Simulation summary

Pd4NiCo5Fe2 (Cm) | GGA-PBEsol | net magnetic moment μ 1.36 μB/atom
Co5Mn (P4/mmm), (110) surface, 3.4 Å thick film | r²SCAN | net magnetic moment μ 2.27 μB/atom
NiCo2Ir (P-6m2), (11-20) surface, 3.9 Å thick film | LDA | net magnetic moment μ 1.30 μB/atom
matlockite-type TbOCl | r²SCAN | net magnetic moment μ 2.00 μB/atom
CoUGe (Pnma) | GGA-PBEsol | net magnetic moment μ 0.38 μB/atom [expt.: saturation moment per atom 0.017 μB]
NiMn3 (I4/mmm) | GGA-PBEsol (remark: doubtful) | net magnetic moment μ 0.31 μB/atom
Mn3B4 (Immm), (100) surface, 7.3 Å film | r²SCAN | net magnetic moment μ 1.20 μB/atom
FeMn3Mo2 (R-3m) | MGGAC | net magnetic moment μ 1.37 μB/atom
HgMnRb2Cl6 (Fm-3m), (100) surface, 7.2 Å thick film | r2SCAN+rVV10 (remark: not the ground state; doubtful: the run may have ended in a false, metastable or unconverged electronic or spin state) | net magnetic moment μ 0.30 μB/atom
FeMn2V3 (P4/mmm), (101) surface, 10.8 Å thick film | GGA-PBEsol | net magnetic moment μ 0.00 μB/atom
Ni3PtCo3 (P63/m), (0001) surface, 6.1 Å thick film | HSE | net magnetic moment μ 1.35 μB/atom
Ir4Fe3Cr (I4/mmm), (100) surface, 3.7 Å thick film | GGA-PBEsol (remark: doubtful) | net magnetic moment μ 0.94 μB/atom
GdKTe4 (P4/nbm) | r²SCAN | net magnetic moment μ 1.17 μB/atom
NiCu, (001) film, about 8 Å thick ({10-11} on the underlying hexagonal axes), with Co for the outermost Cu | GGA-PBEsol | net magnetic moment μ 0.72 μB/atom
Pd2NpSi2 (I4/mmm) | rVV10 (remark: not the ground state) | net magnetic moment μ 0.75 μB/atom
Zr2MnIn2Se6 (C2/m), (110) surface, 10.9 Å thick film | HSE | net magnetic moment μ 0.45 μB/atom
FeCuSb, slab model of the (11-20) surface, ~8 Å thick, outermost Cu replaced by Ag | HSE | net magnetic moment μ 1.00 μB/atom
Cu6Ag6Ru3Co (Pm) | HSE12 | net magnetic moment μ 0.43 μB/atom
FeNi5 (Cmmm), (010) surface, 10.4 Å film | r²SCAN | net magnetic moment μ 1.09 μB/atom
Co3FeY2 (P63/mmc), (10-10) surface, 8.8 Å thick film | r²SCAN | net magnetic moment μ 1.01 μB/atom
wolframite-type VFeO4 (P2/c), (001) surface, 4.8 Å thick film | r²SCAN (remark: not the ground state) | net magnetic moment μ 0.83 μB/atom
Rb3MoSe4 (I-43m) | GGA-PBEsol | net magnetic moment μ 0.11 μB/atom
CoNi2Al2 (R-3m) | GGA-PBEsol | net magnetic moment μ 0.07 μB/atom
MnRhCoGa (F-43m) | GGA-PBEsol | net magnetic moment μ 1.02 μB/atom [expt.: MnRhCoGa (alloy, Fm-3m): saturation moment per atom 0.8475 μB (5 K, SQUID magnetometry)]